{"formula": "hP12-tungsten diboride", "sg": "P63/mmc, hexagonal", "xc": "PBE0", "isotropic shear modulus [GPa]": 263, "isotropic Young's modulus [GPa]": 630, "isotropic Poisson's ratio": 0.200, "elastic constant C11 [GPa]": 665, "elastic constant C12 [GPa]": 144, "elastic constant C13 [GPa]": 189}
{"formula": "half-Heusler zirconium nickel stannide", "xc": "LAK", "isotropic shear modulus [GPa]": 76.4, "isotropic Young's modulus [GPa]": 189, "isotropic Poisson's ratio": 0.235, "elastic constant C11 [GPa]": 239, "elastic constant C12 [GPa]": 58.8, "elastic constant C13 [GPa]": 58.8, "expt.": "shear modulus 85 GPa (half-Heusler, isotropic polycrystal, printed as c44, RUS), Young's modulus 187.7 GPa (half-Heusler, polycrystal, RUS), Poisson's ratio 0.249 (half-Heusler, polycrystal, hot-pressed)"}
{"formula": "D03 triiron silicide", "xc": "vdW-DF-cx", "isotropic shear modulus [GPa]": 108, "isotropic Young's modulus [GPa]": 281, "isotropic Poisson's ratio": 0.299, "elastic constant C11 [GPa]": 315, "elastic constant C12 [GPa]": 192, "elastic constant C13 [GPa]": 192, "expt.": "shear modulus 88 GPa (experimental value quoted from Rausch and Kayser), Young's modulus 203.07 GPa, C11 234.09 GPa (DO3), C12 156 GPa (single crystal, 293 K, ultrasonic)"}
{"formula": "AlB2-type zirconium boride", "xc": "vdW-DF2", "isotropic shear modulus [GPa]": 201, "isotropic Young's modulus [GPa]": 461, "isotropic Poisson's ratio": 0.146, "elastic constant C11 [GPa]": 506, "elastic constant C12 [GPa]": 62.2, "elastic constant C13 [GPa]": 112, "expt.": "shear modulus 220 GPa (ceramic, >95% dense), Young's modulus 500 GPa (298 K, common value for TiB2, ZrB2 and HfB2), Poisson's ratio 0.15 (hexagonal), C11 567.8 GPa (single crystal, 300 K), C12 57 GPa (hexagonal), C13 121 GPa (hexagonal)"}
{"formula": "AlB2-type vanadium diboride", "sg": "P6/mmm, hexagonal", "xc": "B3LYP", "isotropic shear modulus [GPa]": 249, "isotropic Young's modulus [GPa]": 581, "isotropic Poisson's ratio": 0.169, "elastic constant C11 [GPa]": 714, "elastic constant C12 [GPa]": 128, "elastic constant C13 [GPa]": 110, "expt.": "Young's modulus 510 GPa"}
{"formula": "tetraboron carbide", "sg": "Cm, monoclinic", "xc": "PBE+D3", "isotropic shear modulus [GPa]": 202, "isotropic Young's modulus [GPa]": 474, "isotropic Poisson's ratio": 0.175, "expt.": "B4C (R-3m): shear modulus 188 GPa (ceramic, hot-pressed, 99.6% dense, resonance frequency), Young's modulus 450 GPa, Poisson's ratio 0.18"}
{"formula": "Cr3Si", "sg": "Pm-3n", "xc": "rVV10", "isotropic shear modulus [GPa]": 155, "isotropic Young's modulus [GPa]": 386, "isotropic Poisson's ratio": 0.240, "elastic constant C11 [GPa]": 485, "elastic constant C12 [GPa]": 129, "elastic constant C13 [GPa]": 129, "expt.": "shear modulus 137 GPa, Young's modulus 351 GPa, Poisson's ratio 0.286, C11 416 GPa, C12 98.7 GPa"}
{"formula": "magnesium thioindate", "sg": "Imma, orthorhombic", "xc": "LAK", "isotropic shear modulus [GPa]": 30.7, "isotropic Young's modulus [GPa]": 80.9, "isotropic Poisson's ratio": 0.318}
{"formula": "B3 aluminium arsenide", "xc": "revPBE", "isotropic shear modulus [GPa]": 39.7, "isotropic Young's modulus [GPa]": 98.8, "isotropic Poisson's ratio": 0.245, "elastic constant C11 [GPa]": 101, "elastic constant C12 [GPa]": 46.2, "elastic constant C13 [GPa]": 46.2, "expt.": "shear modulus 42.4 GPa, Young's modulus 116 GPa, Poisson's ratio 0.27, C11 119.3 GPa (zinc blende, 300 K), C12 57.2 GPa (zinc blende, 300 K)"}
{"formula": "otavite (cadmium(II) carbonate)", "xc": "HSE06+D3", "isotropic shear modulus [GPa]": 37.8, "isotropic Young's modulus [GPa]": 102, "isotropic Poisson's ratio": 0.344, "elastic constant C11 [GPa]": 201, "elastic constant C12 [GPa]": 103, "elastic constant C13 [GPa]": 82.1}
{"formula": "Th3P4-type La3S4", "xc": "vdW-DF-cx", "isotropic shear modulus [GPa]": 37.7, "isotropic Young's modulus [GPa]": 98.6, "isotropic Poisson's ratio": 0.307, "elastic constant C11 [GPa]": 138, "elastic constant C12 [GPa]": 58.6, "elastic constant C13 [GPa]": 58.6}
{"formula": "boron nitride", "sg": "F-43m, cubic", "xc": "LAK", "isotropic shear modulus [GPa]": 407, "isotropic Young's modulus [GPa]": 900, "isotropic Poisson's ratio": 0.105, "elastic constant C11 [GPa]": 825, "elastic constant C12 [GPa]": 157, "elastic constant C13 [GPa]": 157, "expt.": "shear modulus 409 GPa (cubic), Young's modulus 850 GPa (cubic, ceramic, 298 K), Poisson's ratio 0.12 (single crystal, dense-aggregate value from single-crystal elastic constants), C11 820 GPa, C12 190 GPa (cubic, 298 K)"}
{"formula": "rock-salt CsF", "sg": "Fm-3m", "xc": "rVV10", "isotropic shear modulus [GPa]": 11.4, "isotropic Young's modulus [GPa]": 30.2, "isotropic Poisson's ratio": 0.326, "elastic constant C11 [GPa]": 58.5, "elastic constant C12 [GPa]": 14.1, "elastic constant C13 [GPa]": 14.1, "expt.": "shear modulus 9.61 GPa (NaCl structure, polycrystal, 298 K, Voigt-Reuss-Hill average of single-crystal constants, from single-crystal elastic constants), Young's modulus 25.41 GPa (NaCl structure, polycrystal, 298 K, Voigt-Reuss-Hill average of single-crystal constants, from single-crystal elastic constants), Poisson's ratio 0.318 (Voigt-Reuss-Hill average of Haussühl's measured elastic constants), C11 44.06 GPa (NaCl structure, single crystal, 298 K, adiabatic, ultrasonic), C12 13.8 GPa (NaCl structure)"}
{"formula": "rock-salt lead monoselenide", "sg": "Fm-3m, cubic", "xc": "SCAN", "isotropic shear modulus [GPa]": 29.8, "isotropic Young's modulus [GPa]": 75.2, "isotropic Poisson's ratio": 0.263, "elastic constant C11 [GPa]": 131, "elastic constant C12 [GPa]": 13.5, "elastic constant C13 [GPa]": 13.5, "expt.": "shear modulus 25.3 GPa (300 K, from measured sound speeds, ultrasonic pulse-echo), Young's modulus 65.2 GPa (300 K, from measured sound speeds, ultrasonic pulse-echo), Poisson's ratio 0.291 (isotropic average of measured elastic constants), C11 124 GPa (cubic), C12 19.3 GPa (rock salt, 298 K)"}
{"formula": "C15 CaAl2", "sg": "Fd-3m", "xc": "revPBE+D3", "isotropic shear modulus [GPa]": 49.1, "isotropic Young's modulus [GPa]": 117, "isotropic Poisson's ratio": 0.190, "elastic constant C11 [GPa]": 129, "elastic constant C12 [GPa]": 29.8, "elastic constant C13 [GPa]": 29.8, "expt.": "Young's modulus 85.5 GPa (nanoindentation), C11 97 GPa"}
{"formula": "CsH2PO4", "sg": "P21/m", "xc": "optB88-vdW", "isotropic shear modulus [GPa]": 11.6, "isotropic Young's modulus [GPa]": 30.4, "isotropic Poisson's ratio": 0.305, "elastic constant C11 [GPa]": 83.9, "elastic constant C12 [GPa]": 15.5, "elastic constant C13 [GPa]": 11.2}